Simulation summary

According to HSE06+D3(BJ), VReS3Te [#156] has an average volume per atom of 16.8 Å3/atom.
At the LDA level, MgTlO6I [P312] (at 4 GPa) shows an average volume per atom of 11.5 Å3/atom.
At the r2SCAN+D3(BJ)-ATM level, LaVO4 (lanthanum orthovanadate) [#88] (P = 1.5 GPa) shows an average volume per atom of 13.2 Å3/atom. As measured, LaVO4 (P21/c) at ambient pressure has a volume of 13.90 Å³/atom (293 K, diffraction).
At the SG4 level, ZrPdGeSi [Pmn21] shows an average volume per atom of 16.1 Å3/atom.
At the LDA level, RuAl2 [Fddd] (-1% biaxial strain in the (100) plane) shows an average volume per atom of 13.2 Å3/atom.
According to HSE06, Cd5STe2Se2 [#1] has an average volume per atom of 30.6 Å3/atom.
At the optB88-vdW level, CsIrTe2 [#194] shows an average volume per atom of 31.9 Å3/atom.
According to HISS+SOC, BaAl2O4 (barium aluminum oxide) [#88] has an average volume per atom of 13.0 Å3/atom. As measured, BaAl2O4 (P6322) has a volume of 14.88 Å³/atom (diffraction).
According to GFN1-xTB (tight binding), InGa3P3Bi [#160] has an average volume per atom of 26.2 Å3/atom.
According to CHGNet 0.3.0 (machine-learned potential), TaNb2Cr2Mo [#65] (under biaxial strain of +2.4% in the (010) plane) has an average volume per atom of 16.1 Å3/atom.
According to PET-OMAD-S (machine-learned potential), Mo4AlSnC2 [P-6m2] has an average volume per atom of 13.8 Å3/atom.
At the HSE06+D3(BJ) level, HfTi2S6 [P-31m] shows an average volume per atom of 19.0 Å3/atom.